* Sr-Ga-Sn compound Sr<sub>5</sub>Ga<sub>2</sub>Sn (space group Fmmm), neutral Sr vacancy (8-fold site), relative to the pure elements, supercell of 32 atoms: LDA (remark: doubtful: it includes the strain energy of another functional's geometry) formation energy 1.75 eV
* Hf-Zr-Ru-Co compound HfZrRuCo (space group F-43m), (110) facet, 9.0 Å thick film: r²SCAN surface energy per unit area 2.13 J m-2
* geikielite (MgTiO3) (space group R-3), Fe substituting for Ti, 1 in 8: r²SCAN+rVV10 calculated maximum gap around the Fermi energy 1.506 eV, calculated energy separation between the highest filled and lowest empty states 0.000 eV [measured: undoped MgTiO3 (geikielite, R-3): band gap = 3.7 eV]
* La-Pd-Ga compound La<sub>2</sub>PdGa (space group P4/mmm), (110) facet, 7.7 Å thick film: TASK work function φ 2.39 eV
* Y<sub>6</sub>As<sub>5</sub>S (space group C2/m), neutral S self-interstitial, relative to the pure elements, supercell of 36 atoms: r²SCAN formation energy 1.67 eV
* magnesium zinc oxide (MgZn<sub>2</sub>O<sub>3</sub>) (space group Cc), N on the O site (site 1 of 3), 1 of 18 replaced: HSE06 (remark: doubtful) calculated maximum gap around the Fermi energy 1.979 eV [measured: MgZn2O3 (alloy, P63mc): band gap = 3.99 eV (film, optical transmission)]
* ordered Ag<sub>2</sub>Zn<sub>0.5</sub>Cd<sub>0.5</sub>SiS<sub>2</sub>Se<sub>2</sub> (space group P1): vdW-DF2 calculated VBM–CBM gap 0.79 eV
* tetragonal Tl2PtCl4Br2 (space group #139), Bi_Pt center, 1 in every 4 substituted: PBEsol substitution energy E<sub>sub</sub> -0.57 eV
* titanium cobalt silicide (TiCoSi) (space group P-62m), Hf on the Ti site, 1 of 9 replaced: r²SCAN (remark: doubtful: the average over energy may be far from the value at the Fermi level itself, and can even change the other way) density of states within about 0.4 eV of the Fermi energy 0.621 states/eV per atom
* In2GaSb3 (space group Cm), neutral Sb interstitial, 30-atom cell, from the pure elements: revTPSS (remark: doubtful: it includes the strain energy of another functional's geometry) formation energy 1.93 eV
* 2H-NbTe2 (space group P63/mmc), sheet, 2 layers: rVV10 energy of cleavage 0.56 J m-2
* La-Ag-Al compound LaAg<sub>3</sub>Al (space group I4mm), (100) facet, 4.3 Å thick film: r²SCAN average distance from each atom to its closest neighbor 2.717 angstrom, extent of the slab's atomic coordinates along the surface normal 2.640 angstrom, minimum atomic pair distance r<sub>min</sub> 2.596 angstrom